DFT results

Within DFT (PBEsol), the HfTi$_{2}$N (100) surface (Cmmm, #65) (4.6-Å-thick slab) is found to have a surface energy of 2.12 J/m².
Within DFT-LDA, the Sb$_{4}$Se$_{3}$Te$_{3}$ (010) surface (Immm, #71) (9.1-Å-thick slab) (remark: doubtful: it includes the strain energy of another functional's geometry) is found to have a surface energy of 0.28 J/m².
rock-salt GaAs (Fm-3m) was studied in DFT (PBEsol), where its volume equals 18.7 Å³ per atom. As measured, GaAs (F-43m) has a volume of 22.59 Å³/atom (diffraction).
Within r2SCAN meta-GGA, a neutral Ni vacancy in NiCu$_{2}$ (P$\bar{3}$m1, #164) (27-atom supercell, Cu-rich conditions) is found to have a defect formation energy of 1.52 eV.
Within HISS, BaRuIn$_{3}$ (R$\bar{3}$m, #166) is found to have a density of states within about 0.4 eV of the Fermi level of 0.466 states/eV per atom.
Within DFT (PBEsol), Bi$_{2}$AsTe (R$\bar{3}$m, #166) is found to have a volume of 29.2 Å³ per atom.
A S-on-C substitution in rock-salt NbC (1 in every 27 substituted) was studied in r2SCAN meta-GGA (remark: doubtful), where its substitution energy equals 0.54 eV.
Within HSE06 hybrid DFT, a Pt-on-Rh substitution (11-fold site) in SrRh$_{6}$Sb$_{3}$As (P$\bar{6}$m2, #187) (1 in every 18 substituted) is found to have a density of states within about 0.4 eV of the Fermi level of 0.353 states/eV per atom.
Within r2SCAN meta-GGA, the Zr$_{4}$TiC$_{5}$ (110) surface (I4/mmm, #139) (6.9-Å-thick slab) is found to have a mean distance to the nearest neighbour of 2.238 Å, a distance between the film's outermost nuclei of 4.632 Å and a shortest distance between two atoms of 2.077 Å.
Within r2SCAN meta-GGA, a neutral Bi vacancy in SrBi2Al2O7 (R32) (48-atom cell, from the pure elements) is found to have a defect formation energy of 7.56 eV.
A neutral Ru-on-Cu antisite defect (4-fold site) in RuCu$_{2}$O$_{5}$ (C2/m, #12) (pure-element reservoirs, 32-atom supercell) was studied in optPBE-vdW (remark: doubtful: it includes the strain energy of another functional's geometry), where its defect formation energy equals -0.51 eV.
Within HSE06 hybrid DFT, Ni$_{2}$MnFe (P4/mmm, #123) is found to have a net moment of 1.98 μB per atom.
Within HSE06 hybrid DFT, the (110) surface of Tl2S2Te (Cmc21) (11.9 Å film) is found to have an ionization potential of 4.85 eV.
Fe substituting for Ga (next to 1 As and 3 Sb) in Ga2AsSb (Pmn21) (1 in 16) was studied in r2SCAN meta-GGA, where its substitution energy equals 1.66 eV.
Within r2SCAN+D3(BJ), a 2D form of Bi$_{2}$OS$_{2}$ (C2/m, #12) (thickness 1 layer) is found to have a mean electron mass of 0.64 electron masses.
Within HSE06 hybrid DFT, an O-on-N substitution in ScZrN$_{2}$ (R$\bar{3}$m, #166) (1 in every 14 substituted) is found to have a substitution energy of -1.72 eV.
RuNi4Al5 (P4/mmm) was studied in DFT (PBEsol), where its density of states within about 0.4 eV of the Fermi level equals 0.449 states/eV per atom.
Within DFT (PBEsol), a thin film exposing the (10$\bar{1}$1) face of MgPd$_{6}$Ga$_{8}$ (with a thickness of about 12 Å, orientation given in the ordered crystal's own axes) is found to have a lattice constant a of 6.673 Å, a lattice constant b of 6.673 Å, a mean distance to the nearest neighbour of 2.495 Å and a height between the outermost atoms of 10.54 Å.
Zr2Ga (P63/mmc) was studied in PET-OMat-S (machine-learned potential), where its volume equals 20.1 Å³ per atom. As measured, Zr2Ga (I4/mcm) has a volume of 20.39 Å³/atom (diffraction).
A neutral Ni vacancy (site 1 of 5) in MnFeNi$_{14}$ (P4/mmm, #123) (pure-element reservoirs, 32-atom supercell) was studied in r2SCAN meta-GGA (remark: doubtful: it includes the strain energy of another functional's geometry), where its defect formation energy equals 1.40 eV.
the Ag$_{2}$Zn$_{3}$Ga$_{2}$ (001) surface (C2/m, #12) (19.6-Å-thick slab) was studied in r2SCAN meta-GGA, where its density of states within about 0.2 eV of the Fermi level equals 0.296 states/eV per atom.
Within HSE06 hybrid DFT, a Ga-on-Ge substitution in Mg$_{3}$Ge$_{2}$ (P4$_{3}$2$_{1}$2, #96) (1 in every 16 substituted) (remark: doubtful: it includes the strain energy of another functional's geometry) is found to have a substitution energy of -0.08 eV.
the Pb$_{2}$Sn$_{4}$S$_{3}$Se$_{3}$ (10$\bar{1}$0) surface (P$\bar{3}$m1, #164) (3.6-Å-thick slab) was studied in r2SCAN meta-GGA, where its mean distance to the nearest neighbour equals 2.620 Å, its distance between the film's outermost nuclei equals 3.105 Å and its shortest distance between two atoms equals 2.448 Å.
Within MACE-MPA-0 (machine-learned potential), a Sn-on-Al substitution (site 1 of 3) in AgAl$_{5}$ (P4/mmm, #123) (1 in every 20 substituted) is found to have a substitution energy of 0.60 eV.